DFT results

When SnCO₄ (#3) is calculated with WC, the electron band mass is 0.41 m_0.
We ran PBE on niobium arsenide (#194) and found that its volume is 17.7 A^3/atom. When NbAs (I41md) is measured, the volume is 17.39 Å³/atom (diffraction).
We ran PBEsol on alumotantite (aluminum tantalate) (biaxial ε∥ = -1.6%, (010) plane) and found that its strain energy per atom is 7.264 meV per atom and its mean in-plane stress (negative in compression) is -7.331 GPa.
When a 2D form of BiSbSe₂Te is calculated with HSE06 (remark: doubtful), the VBM depth below vacuum is 5.89 eV.
When InAg₂Mg (#225) (-4.5% uniaxial strain parallel to [111]) is calculated with PBEsol (remark: doubtful), the strain energy per atom is 19.98 meV per atom.
When MoTiGe (#160) is calculated with r2SCAN, the heat of formation is 0.00 eV/atom.
When HfAl₂SrO₆ (#123) is calculated with MACE-MPA-0 (machine-learned potential), the Hill shear modulus is 107.4 GPa, the modulus of elasticity (Hill average) is 269.6 GPa, the elastic constant C11 is 298.9 GPa, the elastic constant C12 is 146.1 GPa, the elastic constant C13 is 104.0 GPa and the elastic constant C33 is 350.0 GPa.
We ran PBEsol on TiZnNd₂O₆ (#123) (at a pressure of 5 GPa) and found that its spin polarization ratio near the Fermi energy is 96.98 % and its largest local magnetic moment (spin contribution) is 2.968 μB.
We ran HSE06@PBE on AgNa₃O (#221) (biaxial ε∥ = -0.8%, (001) plane) and found that its theoretical Eg (direct) is 1.381 eV.
We ran MS2 on a 2D form of Zr₂Se₃S (isotropic in-plane strain of -1.5%) and found that its theoretical band gap is 0.61 eV.
When Cd₂SSe (#187) (biaxial ε∥ = +1.2%, (0001) plane) is calculated with PBEsol+D3(BJ) (remark: without LO-TO splitting), the top zone-centre optical mode is 222 cm-1.
We ran CHGNet 0.3.0 (machine-learned potential) on Sn₂HfSr₃O₉ (#123) and found that its bulk modulus B0 is 158 GPa.
We ran AM05 on PbC (#166) and found that its heat of formation is 1.06 eV/atom.
We ran optB88-vdW on AuBiCl4 (C2/m) (remark: doubtful) and found that its hole conductivity effective mass (directional harmonic mean) is 1.817 m_0.
We ran PBE on CaSmCo3As2 (Pmma) and found that its heat of formation is -0.53 eV/atom.
When GaAlO3 (Cm) is calculated with r2SCAN, the mean distance between the Ga site and its first-shell neighbors is 1.929 angstrom.